DFT results

half-Heusler NbIrGe (space group F-43m), +3% uniaxial strain along [111]; AM05+SOC; calculated band gap Eg 0.5 eV
Ca2LaNi (space group P4mm); PBEsol+DMFT; calculated band gap Eg 0.0 eV
RbLiCdO2 (rubidium lithium cadmium oxide) (space group C2/m); HISS; calculated band gap Eg 3.3 eV
alpha-SnSe (space group Pnma), strained +4.5% in shear between [010] and [100]; HSE06; calculated band gap Eg 1.1 eV [experiment: unstrained SnSe (Pnma): band gap = 0.86 eV (300 K, indirect)]
In2Al3N4Sb (space group R3m); LDA; calculated band gap Eg 0.0 eV
MgSiO3 (space group R3c); r2SCANh; calculated band gap Eg 7.4 eV [experiment: MgSiO3 (enstatite, Pbca): band gap = 8.8 eV (300 K, normal-incidence specular reflectance)]
PdCoO2 delafossite, ε_biax = +2.4% in the (0001) plane; vdW-DF2; calculated band gap Eg 0.0 eV [experiment: unstrained PdCoO2 (delafossite, R-3m): band gap = 0 eV (metallic, no gap)]
RaPbSe2 (radium lead selenide) (space group R-3m); HSE06; calculated band gap Eg 2.1 eV